Computed values

B4 MgO, at the lattice parameters of ZnO
functional: PET-OMat-S (machine-learned potential)
remark: without LO-TO splitting
highest zone-center phonon: 510 cm⁻¹
experimental value: unstrained MgO (rocksalt, Fm-3m): highest zone-centre phonon 396.5 cm⁻¹ (single crystal, 295 K, infrared reflectance)

rhombohedral WGa3Al3O12 [R3], at 9 gigapascals
functional: DFT-PBEsol
volume: 9 Å³ per atom

ZnCd3S3Se [P1], P1 order with 46% unlike pairs
functional: DFT-PBEsol
volume: 24 Å³ per atom

trigonal InRh3Fe2 [P-3m1], (11-20)-plane biaxial strain: -1%
functional: DFT-PBEsol
volume: 14 Å³ per atom

SnCuO2, isolated sheet, uniaxial strain εxx = +2%, x ∥ shortest lattice vector
functional: PBE+D3(BJ)+U
remark: doubtful
density of states within about 0.2 eV of the Fermi level: 0.273 states/eV per atom
energy relative to the unstrained cell: 2.109 meV/atom

Sc2YAlN4 [P4/mmm]
functional: DFT-HSE06
calculated band gap: 1.2 eV

HfSTe, sheet, -1% biaxial strain in its plane
functional: DFT (LDA)
density of states within about 0.2 eV of the Fermi level: 0.299 states/eV per atom
energy relative to the unstrained cell: 1.687 meV/atom
mean in-plane stress, positive in tension: -0.611 N/m

rock-salt CdTe [Fm-3m], +1% equibiaxial strain in (001), other strain components zero
functional: DFT-r2SCAN
remark: doubtful
density of states at the Fermi level: 0.406 states/eV per atom

GeSi2N4 [R3m], at 16 GPa
functional: TPSS
electron effective mass: 0.36 electron masses

tetragonal ordered Ga0.875Al0.125As [P-4m2]
functional: GFN1-xTB (tight binding)
volume: 24 Å³ per atom

monoclinic RbSO2F [P2_1/m], +2% equibiaxial strain in (001), other strain components zero
functional: SevenNet-0 (machine-learned potential)
energy relative to the unstrained cell: 1.617 meV/atom
mean in-plane stress, positive in tension: 0.595 GPa

PbTiN2 [P-6m2]
functional: DFT-HSE06
largest spin moment on one atom: 0.996 μB

InGaAs2 [P3m1]
functional: DFT-PBEsol
remark: without LO-TO splitting
highest zone-center phonon: 244 cm⁻¹

hexagonal La2O3
functional: DFT-r2SCAN
remark: doubtful: it includes the strain energy of another functional's geometry
formation energy: -3.8 eV per atom
experimental value: formation enthalpy -428.5 kcal/mol, or -3.716 eV/atom (298 K)

orthorhombic CsAsBr4 [Cmmm]
functional: DFT-r2SCAN
remark: doubtful
electron effective mass: 0.63 electron masses

orthorhombic Mo2Ti5C3N4 [Imm2], +3% equibiaxial strain in (100), other strain components zero
functional: PET-OMAD-S (machine-learned potential)
energy relative to the unstrained cell: 32.98 meV/atom
mean in-plane stress, positive in tension: 17.11 GPa

rhombohedral AlGaIn2Se6 [R3]
functional: SevenNet-l3i5 (machine-learned potential)
lowest optical phonon at the zone centre (negative if imaginary): 36.07 cm⁻¹

SnGe [P63/mmc]
functional: MACE-MPA-0 (machine-learned potential)
volume: 25 Å³ per atom

tetragonal SbBP2 [P-4m2]
functional: DFT-PBE
volume: 18 Å³ per atom

alpha-quartz SiO2 [P3221]
functional: PET-OMAD-S (machine-learned potential)
volume: 13 Å³ per atom
experimental value: volume 12.58 Å³/atom (diffraction)

tetragonal TiCu4S4 [I-42m], (001)-plane biaxial strain: -3%
functional: DFT-PBEsol
calculated smallest direct gap: 1.756 eV

hexagonal BaCl2 [P-62m]
functional: DFT-PBE
volume: 30 Å³ per atom
experimental value: BaCl2 (Fm-3m): volume 32.95 Å³/atom (diffraction)

tetragonal PtCo3Fe4 [P4/mmm], (100)-plane biaxial strain: +1%
functional: EAM (force field)
volume: 12 Å³ per atom

rhombohedral TiHfPb2O6 [R3m]
functional: SevenNet-l3i5 (machine-learned potential)
volume: 14 Å³ per atom